Crystal  Symmetry  System  Theory  Remark  Result  lab value
LuNiGe3  Cmmm, No. 65  -  PBE  -  volume 17.8 Å³ per atom  -
C14 TiMn2  -  (0001)-plane biaxial strain: -2.4%  r²SCAN  -  magnetic moment 1.53 μB per atom  -
GaAlTe3  Cm, No. 8  -  PBEsol  -  density 5.644 g/cm³; mean distance to the nearest neighbour 2.670 Å; lattice constant a 17.29 Å; lattice constant b 4.153 Å; lattice constant c 8.075 Å; β of the conventional cell 103.3 °  -
BaSrF2Cl2  Imma, No. 74  uniaxial strain ∥ [001]: +1.5%  r²SCAN  -  longest distance from Cl to its first shell of neighbours 3.672 Å; mean transverse strain -0.499 %  -
α-CaF2  -  +4.5% shear, axes [001] and [110]  PBEsol  -  energy relative to the unstrained cell 2.785 meV/atom; shear stress 1.490 GPa  -
AlZrN2  P-3m1, No. 164  -  PBEsol  -  formation energy -1.33 eV per atom  -
ScFe6Sn6  P6/mmm, No. 191  -  PBE  -  volume 17.1 Å³ per atom  -
HgTiCO  P3m1, No. 156  -  PBEsol  without LO-TO splitting  highest zone-center phonon 674 cm⁻¹  -
EuSiCO  P3m1, No. 156  -  r²SCAN  -  magnetic moment 1.53 μB per atom  -
orthorhombic TaNi3  -  uniaxial strain ∥ [010]: -3.6%  PET-OMat-S (machine-learned potential)  -  volume 12.1 Å³ per atom  unstrained TaNi3 (Pmmn): volume 12.22 Å³/atom (diffraction)
ordered Ba0.8Ca0.2O  I4/mmm, No. 139  -  PBE  -  formation energy -2.51 eV per atom  -
CoCl2  -  sheet  PBE+U  -  magnetic moment 1.00 μB per atom  -